{"compound": "WMoSe₄", "space_group": "Pmma", "system": "free-standing 2D crystal, 1 layer", "measured": "Mo0.5W0.5Se2 (monolayer, P63/mmc): optical gap 1.65 eV (monolayer, 12 K, photoluminescence)", "method": "HSE06@PBE", "calculated band-gap energy [eV]": 2.04}
{"compound": "cubic lead titanate", "method": "revTPSS", "calculated band-gap energy [eV]": 1.67}
{"compound": "ZrTiGe₂Si₂", "space_group": "F222", "method": "revTPSS", "calculated band-gap energy [eV]": 0.00}
{"compound": "Si₅C₂Ge₃", "space_group": "I-4m2", "system": "(100) surface plane, 3.6 Å film", "method": "rev-vdW-DF2", "remark": "doubtful: the gap is so narrow that the bands may be crossed or inverted", "calculated band-gap energy [eV]": 0.14}
{"compound": "wurtzite zinc oxide", "space_group": "P6₃mc", "system": "(10-10) surface plane, 8.4 Å film", "measured": "bulk ZnO (P63mc): band gap 3.4 eV (0 K)", "method": "HSE06@PBE", "calculated band-gap energy [eV]": 2.69}
{"compound": "CuNi₃Zn₄", "space_group": "I4/mmm", "method": "LDA", "calculated band-gap energy [eV]": 0.00}
{"compound": "HfSiC₂", "space_group": "R3m", "system": "(11-20) surface plane, 9.8 Å film", "method": "PBEsol", "calculated band-gap energy [eV]": 0.78}
{"compound": "delta-gallium selenide", "system": "free-standing 2D crystal, 3 layers", "measured": "GaSe (P63mc): band gap 2.3 eV (film, 3 layers, 77 K, scanning tunnelling spectroscopy)", "method": "r2SCAN+D3(BJ)-ATM", "calculated band-gap energy [eV]": 1.86}
{"compound": "Ta₂WMo₂", "space_group": "Fmmm", "method": "LDA", "calculated band-gap energy [eV]": 0.00}
{"compound": "ZnSiPAs", "space_group": "R3m", "system": "(11-20) surface plane, 3.8 Å film", "method": "LDA", "calculated band-gap energy [eV]": 1.36}
{"compound": "iron", "system": "slab model of the (0001) surface, about 10 Å thick", "method": "optB88-vdW", "remark": "doubtful", "calculated band-gap energy [eV]": 0.00}
{"compound": "WHfO₄", "space_group": "Pmmm", "system": "(100) surface plane, 7.6 Å film", "method": "r²SCAN", "calculated band-gap energy [eV]": 0.00}
{"compound": "GeBiSbTe₄", "space_group": "R3m", "system": "free-standing 2D crystal, 1 layer", "measured": "bulk GeBiSbTe4 (trigonal, R-3m): band gap 0.2 eV", "method": "HSE06", "calculated band-gap energy [eV]": 1.19}
{"compound": "Si₂CGe", "space_group": "R3m", "system": "(11-20) surface plane, 5.2 Å film", "method": "r²SCAN", "calculated band-gap energy [eV]": 0.00}
{"compound": "L12 AlCu₃", "space_group": "Pm-3m", "system": "(111) surface plane, 6.4 Å film", "method": "PBE", "calculated band-gap energy [eV]": 0.00}
{"compound": "rock-salt potassium fluoride", "measured": "band gap 10.8 eV (rock salt, mostly low-temperature values)", "method": "HSE06@PBE", "calculated band-gap energy [eV]": 8.44}
{"compound": "Hf₄N₃", "space_group": "R3m", "system": "(11-20) surface plane, 4.8 Å film", "method": "PBE", "calculated band-gap energy [eV]": 0.00}
{"compound": "Zn₂Cd₂TeSe₂S", "space_group": "P2", "method": "rSCAN", "calculated band-gap energy [eV]": 1.06}
{"compound": "cubic aluminum antimonide", "system": "(110) surface plane, 4.4 Å film", "measured": "bulk AlSb (sphalerite, F-43m): band gap 1.6 eV (298 K)", "method": "HSE06", "calculated band-gap energy [eV]": 2.08}
{"compound": "PbSbAsO₆", "space_group": "P312", "method": "TPSS", "calculated band-gap energy [eV]": 2.04}
{"compound": "TiVSi₂", "space_group": "Cmmm", "system": "(010) surface plane, 6.3 Å film", "method": "PBE", "calculated band-gap energy [eV]": 0.00}
{"compound": "MgCd₃HgTe₅", "space_group": "Imm2", "system": "(100) surface plane, 7.0 Å film", "method": "PBE", "calculated band-gap energy [eV]": 1.25}
{"compound": "HfZr₂SnS₈", "space_group": "Cm", "system": "free-standing 2D crystal, 2 layers", "method": "r2SCAN+D3(BJ)", "calculated band-gap energy [eV]": 1.26}
{"compound": "Mg₂GeSiN₄", "space_group": "Pc", "method": "PBEsol", "calculated band-gap energy [eV]": 3.41}
{"compound": "ZrTe2", "space_group": "P-3m1", "system": "sheet, 4 layers", "method": "WC", "calculated band-gap energy [eV]": 0.00}
{"compound": "Sn₃Se₂Te", "space_group": "Immm", "system": "(100) surface plane, 4.4 Å film", "method": "HSE06", "calculated band-gap energy [eV]": 1.31}
{"compound": "Ga10SbP7As2", "space_group": "Pm", "method": "revPBE", "calculated band-gap energy [eV]": 0.69}
{"compound": "TiW5", "space_group": "Cmmm", "system": "(010) surface, 6.7 Å film", "method": "PBEsol", "calculated band-gap energy [eV]": 0.00}
{"compound": "CaMn5S6", "space_group": "C2/m", "system": "(100) surface, 16.6 Å film", "method": "LDA", "remark": "not the ground state", "calculated band-gap energy [eV]": 0.00}
{"compound": "Mg3ZnO4", "space_group": "I4/mmm", "system": "(100) surface, 4.3 Å film", "method": "HSE06@PBE", "calculated band-gap energy [eV]": 3.90}
{"compound": "thorium oxyselenide", "space_group": "P4/nmm", "system": "(100) surface plane, 6.0 Å film", "measured": "bulk ThOSe (P4/nmm): band gap 1.65 eV (single crystal, single-crystal optical absorption)", "method": "r2SCAN+rVV10", "calculated band-gap energy [eV]": 2.36}
{"compound": "tin tungstate", "space_group": "I4₁md", "system": "(110) surface plane, 4.8 Å film", "measured": "bulk SnWO4 (β, cubic, P213): band gap 2.6 eV", "method": "r2SCAN+D3(BJ)", "calculated band-gap energy [eV]": 3.77}